HSE03 gives the (001) surface of BaCdO2 [Pnma] (6.0 Å film) a calculated bandgap of 2.81 eV.
DFT-HSE06 predicts that the (001) surface of SnF3 [Fm-3m] (13.0 Å film) has a calculated bandgap of 4.02 eV.
DFT-HSE06 gives a (001)-oriented surface of potassium tetrafluoronickelate (K₂NiF₄) [I4/mmm] (slab thickness = 13.0 Å) (remark: not the ground state) a calculated bandgap of 5.38 eV.
DFT-HSE06 predicts that purple plague (AuAl₂) has a calculated bandgap of 0.00 eV. As measured, it has a band gap of 0 eV (a metal, no gap).
rVV10 gives a nanosheet of UNI [P4/nmm] (2-layer-thick film) (remark: doubtful) a calculated bandgap of 0.00 eV.
DFT-r2SCAN gives the (101) surface of Y4Ag [I4/mmm] (10.4 Å film) a calculated bandgap of 0.00 eV.
DFT-PBEsol gives Y₃Ag₂In (110) [P4/mmm] (slab thickness = 10.2 Å) a calculated bandgap of 0.00 eV.
PBEsol+DMFT predicts that Na₃LiRu₄O₈ [C2/m] has a calculated bandgap of 0.00 eV.
HISS gives V₃Rh₂ (110) [I4/mmm] (slab thickness = 8.3 Å) a calculated bandgap of 0.00 eV.
DFT-HSE06 predicts that Ag₈Cu (0001) [R-3] (slab thickness = 13.8 Å) has a calculated bandgap of 0.00 eV.
DFT-HSE06 predicts that ZrTaW4 [P63mc] has a calculated bandgap of 0.00 eV.
HISS gives the (001) surface of AuBi [Fddd] (11.6 Å film) a calculated bandgap of 0.00 eV.
DFT-PBEsol predicts that Cd₆Te₄SSe [Cm] has a calculated bandgap of 0.51 eV.
HSE12 predicts that a sheet of Sb2SeTe2 [P2/m] (1 layer) has a calculated bandgap of 1.05 eV. Experimentally, bulk Sb2SeTe2 (alloy, R-3m) has a band gap of 0.42 eV (98 K, FTIR).
DFT (LDA) gives ordered Pt₃Ga₀.₅Al₀.₅ [P4/mmm] a calculated bandgap of 0.00 eV.
B3PW91 predicts that AgAu₃Sn₂S₄Te₂ [P1] has a calculated bandgap of 1.61 eV.